Simulation summary

Calculations on Cr3 O12 Sc2 [Pbcn] with r2SCAN meta-GGA (remark: without LO-TO splitting) yield an ω_max(Γ) of 1065 cm-1.

With r2SCAN meta-GGA, we obtain for Nb2V3Ga [Amm2] an electron velocity at the Fermi level of 2.21 10⁵ m/s.

With optB86b-vdW, we obtain for Ga2 Mg1 S4 [P-3m1] a net magnetization of 0.00 μB per atom.

Calculations on Ti2AlN MAX phase with isotropic Eliashberg theory in PBEsol yield a Tc (isotropic Migdal–Eliashberg) of 0.0 K.

With r²SCAN+D4, we obtain for Cl4 Nb1 O2 Zr1 [P-1] a crystal density of 3.48 g cm⁻³ and a signed distance to the hull of all other phases (positive above) of 58 meV atom⁻¹.

Calculations on Ba1 Cl6 Pb2 [P-62m] with vdW-DF-cx yield a signed distance to the hull of all other phases (positive above) of 31 meV atom⁻¹.

With r2SCAN meta-GGA, we obtain for Ag2MgGeSe4 [I-42m] a net magnetization of 0.00 μB per atom.

Calculations on Mo2ReTc [Ama2] with r2SCAN meta-GGA yield a volume per atom of 15.2 Å³ per atom.

Calculations on Al1 H1 O2 [Pmn21] with r²SCAN+rVV10 yield a potential well depth ΔE of the polar state of 12.9 meV atom⁻¹ and a ferroelectric switching barrier of 12.9 meV atom⁻¹.

With HSE06 hybrid DFT, we obtain for K2 Se2 Te1 [Immm] a calculated band gap Eg of 1.14 eV.

With GGA-PBE, we obtain for Ca1 Co2 Ge2 [I4/mmm] a volume per atom of 16.4 Å³ per atom.

With phonons alone in r²SCAN, at 300 K, we obtain for Ca1 Cu1 Ni1 P2 [I-4m2] a mean free path of conduction electrons at 300 K with the r2SCAN meta-GGA of 13.8 nm.

With HSE06 hybrid DFT, we obtain for S4 Sb1 Tl1 [P4/nbm] a calculated band gap Eg of 0.38 eV.

With r2SCAN meta-GGA, we obtain for N2 Y1 Zr1 [R-3m] a −ε1/ε2 at 633 nm of 3.74, a spectral reflectance at 633 nm of 81 % and a light transmittance τv for a 10-nm-thick layer of 90 %.

With r2SCAN meta-GGA, we obtain for As1 I1 Mg2 [R-3m] a calculated direct gap Eg^dir of 2.77 eV.

Calculations on O6 Sc1 Ta1 Ti1 [C2/m] with HSE06 hybrid DFT yield a calculated band gap Eg of 3.98 eV.

With HSE06 hybrid DFT, we obtain for Ca1 N1 Nb1 O2 [Cc] a calculated direct gap Eg^dir of 3.05 eV.

With r2SCAN meta-GGA, we obtain for MgZrTc4 [F-43m] a crystal density of 8.48 g cm⁻³, a signed distance to the hull of all other phases (positive above) of 65 meV atom⁻¹, an E_coh of 5.54 eV per atom and a D(EF) of 0.73 per eV per atom.

Calculations on 2H-MoSe2 with r²SCAN+rVV10 (remark: without LO-TO splitting) yield an ω_max(Γ) of 356 cm-1. Measurements on MoSe2 (bilayer, P63/mmc) find a highest zone-centre phonon of 354 cm⁻¹ (few layers, 2 layers, 4 K, near-resonant Raman).

With r²SCAN, averaged at 300 K, we obtain for Hg1 I4 Pb1 [C2/m] an average hole effective mass of 1.00 m_0.

Calculations on Na1 O2 Y1 [P63/mmc] with HSE06 hybrid DFT yield a calculated band gap Eg of 5.52 eV.

Calculations on Ge1 O4 Sn1 [P2/c] with r2SCAN meta-GGA yield a volume per atom of 10.4 Å³ per atom.

With r²SCAN+rVV10, we obtain for S4 Si1 Ti1 [C2/m] a crystal density of 2.69 g cm⁻³, a signed distance to the hull of all other phases (positive above) of 62 meV atom⁻¹ and an E_coh of 4.75 eV per atom.

With r²SCAN+rVV10 with independent particles and HSE06's gap, where absorption reaches 1 per μm, we obtain for LiAg3Te4 [Pnma] (remark: by direct transitions alone, 0.07 eV above the indirect gap) an optical absorption edge taken at α = 1 μm⁻¹ of 1.03 eV.